Calculated properties

[SCAN] Ge2TeS (No. 6): volume = 24.5 Å³ per atom
[HSE06] GaAl4P4As (No. 160), (11-20) facet, t_film = 5.8 Å: electron affinity = 4.87 eV
[HSEsol] In2AlP2As (No. 156), (11-20) facet, t_film = 6.2 Å: theoretical band gap = 1.26 eV
[r²SCAN] Hf2ZrCN2 (Imm2), neutral Hf vacancy (site 1 of 2), 30-atom cell, from the pure elements: formation energy = 3.94 eV
[PBE] δ′-NbN (No. 194), (10-10) facet, t_film = 10.3 Å: surface energy = 2.22 J/m²
[optB88-vdW] ZrBr3 (No. 193), neutral vacancy on the Zr sublattice (V_Zr), 24-atom simulation cell (remark: doubtful: the average over energy may be far from the value at the Fermi level itself, and can even change the other way): density of states within about 0.4 eV of the Fermi level = 0.024 states/eV per atom
[RPBE] NiAgCu4 (No. 8), (010) facet, t_film = 5.5 Å: work function = 4.21 eV
[r²SCAN] TiNbC (P3m1): volume = 13.5 Å³ per atom
[rSCAN] Hf2SeSTe2, two-dimensional structure (remark: doubtful: it includes the strain energy of another functional's geometry): energy of mixing from HfSeTe and HfSTe as such sheets = -1.422 meV/atom
[revPBE] α-TiNBr (Pmmn), S substituting for Br, 12.5% S (remark: doubtful: the moment doesn't fit the electron count, so bands are partly filled on this k-mesh): net spin moment of the cell = 0.554 μB, largest spin moment on one atom = 0.220 μB
[HSE06@PBE] perovskite BaZrS3 (Pnma), (001) surface, 10.4 Å film: theoretical band gap = 2.11 eV [lab value: bulk BaZrS3 (Pnma): band gap = 1.92 eV (single crystal, 295 K, band-to-band photoluminescence)]
[HSE06@PBE] MgAu2SiS4 (No. 31), two-dimensional structure, 2-layer (remark: doubtful: the step to a band edge, which was taken from another method's bands, may not hold here): theoretical band gap = 2.67 eV
[PBEsol+D3(BJ)] MgBe3O4 (Cm), (010) surface, 5.7 Å film (remark: doubtful: it includes the strain energy of another functional's geometry): surface energy = 1.69 J/m²
[rev-vdW-DF2] GeBiSbSe4, neutral Se-on-Ge antisite defect (Se_Ge) in a sheet, 28-atom simulation cell (remark: doubtful): ionization potential = 4.95 eV
[r²SCAN+rVV10] Hf3Si2 (No. 127), (100) facet, t_film = 14.0 Å (remark: doubtful: it includes the strain energy of another functional's geometry): surface energy = 2.74 J/m²
[AM05] Nb2CAs MAX phase, neutral vacancy on the C sublattice (V_C), 32-atom simulation cell: density of states within about 0.4 eV of the Fermi level = 0.357 states/eV per atom
[optB88-vdW] α-GeSe, two-dimensional structure, 3-layer: ionization potential = 4.79 eV [lab value: GeSe (orthorhombic layered, Pnma): ionisation energy = 5.48 eV (XPS)]
[PBE] MnZnTe2 (No. 58), (001) facet, t_film = 6.3 Å: work function = 4.39 eV
[BLYP] WC-type TaN, neutral H at an interstitial site (H_i), Ta-rich environment, 36 atoms per supercell (remark: doubtful: it includes the strain energy of another functional's geometry): formation energy = 1.27 eV
[LDA (VWN)] Fe3Co (No. 166), Ni atom occupying a Co lattice site (Ni_Co), Ni doping level: 20%: density of states within about 0.4 eV of the Fermi level = 0.999 states/eV per atom, spin polarisation near the Fermi level = -12.66 %, net spin moment of the cell = 42.57 μB, largest spin moment on one atom = 2.357 μB
[LDA] B20 NiSi (No. 198), (001) facet, t_film = 8.9 Å (remark: doubtful: it includes the strain energy of another functional's geometry): surface energy = 1.36 J/m²
[LDA] SnGe2Sb2Te6 (No. 8), neutral Sb interstitial (Sb_i), 33-atom simulation cell (remark: doubtful): density of states within about 0.4 eV of the Fermi level = 0.371 states/eV per atom
[PBE] HfTa2C3 (No. 164): formation energy = -0.79 eV per atom
[r²SCAN+D3(BJ)-ATM] Al3As2P (No. 36): volume = 21.8 Å³ per atom